Calculated properties

| Crystal | Space group | Case | expt. | Method | Theoretical VBM–CBM gap [eV] |
|---|---|---|---|---|---|
| hexagonal ZnTe | P63mc | - | ZnTe (P63mc): band gap = 2.3 eV (nanostructure, micro-photoluminescence of single nanowires at room temperature) | PW91 | 1.07 |
| monoclinic Al1 Ga2 In1 P4 | Cm | - | - | GW (G0W0 from PBE) | 1.98 |
| cubic Re1 Te2 | Pa-3 | - | - | DFT-PBE | 0.00 |
| (10-10)-oriented rhombohedral Mg1 O2 Zn1 surface | R-3m | 3.5 Å slab | Mg1 O2 Zn1 (alloy, P63mc): band gap = 4.5 eV (film) | DFT-PBE | 1.39 |
| orthorhombic Au4 Ge1 K1 Sn1 | Ima2 | - | - | DFT-r2SCAN | 0.00 |
| monoclinic Ga1 In2 Se3 | Cm | isolated sheet, 2 monolayers | - | PBE+D3(BJ) | 1.12 |
| (110)-oriented orthorhombic Pt1 S4 Sn1 surface | Imma | 10.2 Å slab | - | SCAN | 0.82 |
| (010)-oriented monoclinic Ag1 Au1 Nb2 Sc2 surface | Cm | 6.1 Å slab | - | DFT-PBE | 0.00 |
| Ni2Ge | Pnma | (001) surface, 3.6 Å film | - | DFT (LDA) | 0.00 |
| MnCdV2O7 | C2 | - | - | PBEsol0 | 3.07 |
| rhombohedral Bi1 Sb1 Se3 | R3m | isolated sheet, 2 monolayers | - | PBE+D3(BJ) | 0.37 |
| monoclinic Al1 N4 Sc3 | C2/m | - | - | DFT-r2SCAN | 0.70 |
| (0001)-oriented hcp Mg surface | - | 15.5 Å slab | bulk Mg (hex, P63/mmc): band gap = 0 eV (a metal, no gap) | DFT-PBEsol | 0.00 |
| Bi2 O2 Te1 | - | (101) surface slab, film thickness ~8 Å, plane indexed on the ordered lattice, Sb replacing the outermost Bi atoms | - | HSEsol | 1.43 |
| Ag | - | (111) surface slab, thickness of about 10 Å, with substitution of the outermost Ag by Sn | - | DFT-r2SCAN | 0.00 |
| monoclinic Al1 Br4 Tl1 | C2/m | isolated sheet, 1L | - | PBE0@PBE | 4.20 |
| hexagonal In2 Se1 Te1 | P63mc | isolated sheet, 3 monolayers | - | DFT-HSE06 | 1.23 |
| fluorite CdF2 | Fm-3m | - | band gap = 8.0 eV (cubic fluorite) | HSE06@PBE | 5.10 |
| S2 Se2 Sn1 Zr1 | - | isolated sheet | - | PW91 | 0.00 |
| (110)-oriented rocksalt RbBr surface | - | 12.4 Å slab | bulk RbBr (rocksalt, Fm-3m): band gap = 7.4 eV | r²SCAN+D4 | 4.42 |
| tetragonal La1 Nb1 O8 Si2 | I-4m2 | - | - | HSE03 | 3.43 |
| tetragonal Ga2 Li1 Na1 Te4 | I-4 | - | - | DFT-r2SCAN | 2.04 |
| (100)-oriented tetragonal Al1 As3 In2 surface | I-4m2 | 4.2 Å slab | - | DFT-PBE | 1.60 |
| monoclinic Nb1 S2 Se2 Sn1 | P2/m | - | - | PBE+D3(BJ) | 0.00 |
| hexagonal LaH3O3 | - | - | - | DFT-PBEsol | 3.68 |
| GeSnPCl | R3m | (11-20) surface, 7.8 Å film | - | DFT-PBE | 0.48 |
| δ′-NbN | P63/mmc | - | NbN (Fm-3m): band gap = 0 eV (a metal, no gap) | r²SCAN+rVV10 | 0.00 |
| orthorhombic Ge1 N2 Sn1 | Ima2 | - | - | HSE06@PBE | 1.09 |
| TaN | - | (11-20) film, about 7 Å thick, with V for the outermost Ta | - | DFT (LDA) | 0.00 |
| (11-20)-oriented trigonal Cd2 Te3 Zn1 surface | P3m1 | 4.6 Å slab | - | HSE06@PBE | 2.72 |
| tetragonal Eu1 Ga4 | I4/mmm | - | - | DFT-r2SCAN | 0.00 |
| wurtzite AlP | P63mc | (10-10) surface, 6.7 Å film | bulk AlP (zincblende, F-43m): band gap = 2.49 eV (0 K, indirect) | BLYP | 1.93 |